mBEEF predicts that S-site Cl in MgAg2SnS4 [#111] (1 of 16 replaced) has a net spin moment of the cell of 1 μB and a largest spin moment on one atom of 0.294 μB.

DFT (r2SCAN) predicts that V3GaO8 [#8] has a largest spin moment on one atom of 0.768 μB.

DFT (r2SCAN) predicts that Nb-site Sb in a sheet of HfNb2Se6 (1 of 6 replaced) has a lattice constant a of 3.668 Å, a lattice constant b of 19.11 Å, a height between the outermost atoms of 3.382 Å, a mean distance from the doped site to its 6 nearest neighbours of 2.728 Å and a change in area per atom of 3.821 %.

hybrid DFT (HSE06) predicts that the neutral H vacancy (site 2 of 2) in HfTeH2 [#160] (64-site supercell) has a calculated widest gap near the Fermi level of 0.809 eV and a calculated gap between filled and empty levels of 0.000 eV.

r²SCAN+rVV10 predicts that Ga-site Zn (site 3 of 5) in Ga7BAs4Sb4 [#38] (1 of 14 replaced) (remark: doubtful: it includes the strain energy of another functional's geometry) has a substitution energy of 0.35 eV.

vdW-DF2 gives a neutral N interstitial in MgAg6Al [P-6m2] (24-atom cell, from the pure elements) (remark: doubtful: it includes the strain energy of another functional's geometry) a defect formation energy of 1.54 eV.

DFT (r2SCAN) gives a (110) slab of ZrIr2Zn [#225] (6.6 Å slab) (remark: doubtful) a density of states within about 0.2 eV of the Fermi level of 0.591 states/eV per atom.

hybrid DFT (HSE06) gives the (0001) surface of TiZn6 [R-3m] (20.7 Å film) a calculated band gap of 0.00 eV.

DFT-PBEsol predicts that a (110) slab of Sr3In2As4 [#12] (12.1 Å slab) has a surface energy of 0.59 J/m².

DFT (r2SCAN) predicts that a (10-10) slab of Sc3Cu3SiGe2 [#189] (16.7 Å slab) has a mean distance to the nearest neighbour of 2.570 Å, a distance between the film's outermost nuclei of 15.74 Å and a shortest distance between two atoms of 2.437 Å.

r²SCAN+SOC predicts that a (110) slab of V8Au [#139] (6.3 Å slab) has a density of states within about 0.2 eV of the Fermi level of 1.534 states/eV per atom.

DFT (r2SCAN) predicts that Ta2Mo [#12] has a shortest distance between two atoms of 2.749 Å.

DFT-PBEsol predicts that Ba4O3 [#215] has a calculated band gap of 0.15 eV.

hybrid DFT (HSE06) predicts that YWN3 [#12] has a shortest distance between two atoms of 1.798 Å.

DFT-PBEsol predicts that double perovskite Ca3ReO6 has a density of states within about 0.4 eV of the Fermi level of 0.432 states/eV per atom, a spin polarisation near the Fermi level of 52.93 % and a largest spin moment on one atom of 0.499 μB.

DFT (r2SCAN) predicts that In-site Sn (site 3 of 3) in ordered In0.75Al0.25P0.5Sb0.5 [#6] (1 of 12 replaced) has a lattice constant a of 6.055 Å, a lattice constant b of 4.310 Å, a lattice constant c of 8.785 Å, a mean distance from the doped site to its 4 nearest neighbours of 2.778 Å and a change in volume per atom of 0.649 %.

MVS predicts that a (11-20) slab of Sr2LaTe3 [#164] (9.2 Å slab) has a work function of 2.61 eV.

DFT (r2SCAN) gives a (100) slab of Ti2Pt2Pd [#127] (3.6 Å slab) a work function of 4.54 eV.

BEEF-vdW predicts that a neutral Si-on-Ge antisite (4-fold site) in Sn2Ge3SiN8 [Imm2] (28-atom cell, from the pure elements) (remark: doubtful: it includes the strain energy of another functional's geometry) has a defect formation energy of -1.89 eV.

r²SCAN+rVV10 gives Sb-site Te in Cs2K2ZnSb2 [#166] (1 of 8 replaced) a calculated widest gap near the Fermi level of 1.145 eV and a calculated gap between filled and empty levels of 0.000 eV.

DFT (LDA) predicts that TaWS3Se [#6] has a density of states within about 0.2 eV of the Fermi level of 0.403 states/eV per atom.

EAM (force field) predicts that Au4Al3 [I4/mmm] (remark: doubtful: it relaxed to a cell whose proportions differ from the given one's by over 8%; without LO-TO splitting) has a top optical phonon of 217 cm⁻¹.

DFT (r2SCAN) predicts that ordered Hg0.2Zn0.8S0.2Te0.8 [#8] has a lattice constant a of 7.419 Å, a lattice constant b of 4.293 Å, a lattice constant c of 17.75 Å, a density of 5.959 g/cm³, a mean distance to the nearest neighbour of 2.576 Å and a mean distance from Hg to its 4 nearest neighbours of 2.776 Å.

hybrid DFT (HSE06) predicts that the neutral Ta vacancy (site 2 of 2) in NaSr2Ta3O9 [#164] (30-site supercell) has a density of states within about 0.4 eV of the Fermi level of 0.224 states/eV per atom.

BEEF-vdW predicts that a (010) slab of Pd2P [#36] (8.3 Å slab) (remark: doubtful) has a density of states within about 0.2 eV of the Fermi level of 0.445 states/eV per atom.

DFT-PBEsol predicts that N-site P (next to 4 Sc and 2 Y) in ordered YSc2.5Al0.5N4 [#12] (1 of 16 replaced) has a substitution energy of 3.29 eV.

MACE-MPA-0 (machine-learned potential) gives Ta9Mo [#12] a volume of 18.0 Å³ per atom.

hybrid DFT (HSE06) gives Sr3Mg2Zn7 [C2/m] a calculated band gap of 0.00 eV.

r²SCAN+rVV10 gives Cu-site Ag in TiNb3Co7Cu [#160] (1 of 4 replaced) a substitution energy of 1.58 eV.

PET-MAD-S 1.6+D3(BJ) (machine-learned potential) predicts that Sn3S4Se2 [C2/m] has a bulk modulus of 37 GPa.

DFT-PBEsol predicts that a neutral Sn-on-Pt antisite defect (site 1 of 2) in a sheet of SnPt3S8 (36-site supercell) has an ionization potential of 6.21 eV.

SevenNet-0 (machine-learned potential) predicts that rock-salt aluminium nitride has a bulk modulus of 271 GPa. In experiments on it, the bulk modulus is 295 GPa (powder, diamond anvil cell equation of state).